Computed values

Crystal  Space group  Case  measured  Theory  Remark  Result
CoTi  Pm-3m  at the lattice parameters of CoFe  -  WC+SOC  doubtful  magnetization M 0.00 μ_B/atom
HfTe2 (hafnium ditelluride)  P-3m1  -  -  LDA  -  atomic volume 27.5 Å3/atom
La2O3  P-4m2  -  La2O3 (Ia-3): volume 18.62 Å³/atom (diffraction)  PBEsol  -  atomic volume 18.1 Å3/atom
Pb2ZrTiO6  Pmm2  +2.25% biaxial strain in the (010) plane  -  PBEsol  -  longest Pb–neighbour distance in the first coordination sphere 2.922 Å; lattice strain perpendicular to the (010) planes -1.524 %
CSi3  R3m  -  -  GFN1-xTB (tight binding)  -  atomic volume 16.3 Å3/atom
B1 zirconium nitride  -  -  volume 11.99 Å³/atom (diffraction)  PBEsol  -  atomic volume 11.8 Å3/atom
InAlN2  P3m1  -  -  PBE  -  atomic volume 13.2 Å3/atom
Ni3Pt  Pm-3m  on the lattice of Ni3Fe  -  PBEsol  -  electronic density of states near the Fermi level (within about 0.2 eV) 1.633 states/eV per atom; near-EF spin polarization -45.85 %; modulus of rigidity (Hill average) 138.1 GPa; isotropic Young's modulus in the Voigt–Reuss–Hill (VRH) scheme 368.0 GPa; single-crystal elastic constant C11 473.3 GPa; single-crystal elastic constant C12 312.9 GPa
CdCl2  Pnnm  -  CdCl2 (R-3m): band gap 6.4 eV (single crystal, near-normal-incidence reflectance)  HSE06  -  computed minimum direct band gap 4.301 eV
tetragonal tungsten trioxide  P4/ncc  biaxial ε∥ = -1.5%, (100) plane  unstrained WO3 (P21/c): density 7.16 g/cm³; unstrained WO3 (P4/ncc): a = 5.288, c = 7.863 Å (diffraction)  PBE  -  c lattice constant 7.850 Å; density 6.966 g/cm3; mean nearest-neighbour distance 1.842 Å; shortest O–neighbor distance in the first coordination shell 1.775 Å; longest O–neighbour distance in the first coordination sphere 1.916 Å; lattice strain perpendicular to the (100) planes 0.239 %
ordered Si0.5Ge2.5N4  Pm  biaxial ε∥ = +1.5%, (010) plane  -  PBEsol  -  me* 0.27 m_e
cubic gallium arsenide  -  biaxial ε∥ = +2.4%, (110) plane  unstrained GaAs (F-43m): volume 22.59 Å³/atom (diffraction)  r2SCAN  -  atomic volume 23.7 Å3/atom
Hf2ZrGeS8  P-42m  pressure: 5 GPa  -  PBE  -  me* 0.23 m_e
ScGaAl6N8  C2/m  biaxial ε∥ = -1.5%, (100) plane  -  PET-OMat-S (machine-learned potential)  -  atomic volume 8.9 Å3/atom
In2GaAlO6  P-6m2  pressure: 8 GPa  -  SevenNet-l3i5 (machine-learned potential)  -  atomic volume 11.1 Å3/atom
KAsF6  R-3  -  -  PBE  -  me* 0.89 m_e
Ga4PAsSb2  Cm  -  -  HSE06  -  computed minimum direct band gap 1.047 eV
MnRuAs  P-62m  biaxial ε∥ = -2%, (0001) plane  -  PBE  -  computed band gap 0.00 eV
InTe (indium monotelluride)  Fm-3m  -  -  LDA  -  electronic density of states near the Fermi level (within about 0.2 eV) 0.426 states/eV per atom; avg. Fermi velocity vF 10.83 10⁵ m/s
YNbInC  P63mc  -  -  SevenNet-0 (machine-learned potential)  -  atomic volume 18.6 Å3/atom
Ca2NF (calcium nitride fluoride)  P-3m1  -  -  LDA  -  modulus of rigidity (Hill average) 32.86 GPa; isotropic Young's modulus in the Voigt–Reuss–Hill (VRH) scheme 86.29 GPa; single-crystal elastic constant C11 164.1 GPa; single-crystal elastic constant C12 57.25 GPa; single-crystal elastic constant C13 16.49 GPa
NbTi4N5  R-3m  -  -  PET-OMAD-S (machine-learned potential)  -  atomic volume 9.5 Å3/atom
Zr3SiO8  P4/mmm  -  -  HSEsol  -  computed band gap 1.79 eV
Rb2CdHfSe4  P-6m2  -  -  PET-OMAD-S (machine-learned potential)  -  atomic volume 33.2 Å3/atom
BiAlSe3  R3c  -  -  HSE06@PBE  -  computed band gap 1.51 eV
InBPSb  Pmm2  -  -  PBEsol  -  electronic density of states near the Fermi level (within about 0.2 eV) 0.446 states/eV per atom; avg. Fermi velocity vF 6.699 10⁵ m/s
β-TaNO  P21/c  under uniaxial strain of -3.6% in the [001] direction, other dimensions fixed  -  PET-OMAD-S (machine-learned potential)  -  strain energy 20.68 meV per atom; longitudinal stress in uniaxial tension (+) or compression (−) -16.90 GPa
2H-SiC  P63mc  -1% biaxial strain in the (0001) plane  unstrained SiC (3C, F-43m): smallest direct gap 6.0 eV (298 K)  GW (G0W0@LDA)  -  computed minimum direct band gap 5.110 eV
Ga5AlP6  P3m1  -  -  PBEsol  -  density 3.857 g/cm3; mean nearest-neighbour distance 2.354 Å; a-axis lattice constant 3.836 Å; c lattice constant 18.96 Å; P-site bond length averaged over the 4 nearest neighbours 2.356 Å
InCuSn2  Pmma  -  -  PBEsol  -  density 7.409 g/cm3; mean nearest-neighbour distance 2.702 Å; a-axis lattice constant 5.699 Å; unit-cell parameter b 4.202 Å; c lattice constant 7.782 Å; In-site bond length averaged over the 8 nearest neighbours 3.044 Å
S  P3121  -  S (Fddd): volume 25.52 Å³/atom (diffraction)  r2SCAN+D4  -  atomic volume 25.2 Å3/atom
TiTaNbC3  I4mm  biaxial ε∥ = +0.8%, (001) plane  -  PBEsol  -  atomic volume 10.8 Å3/atom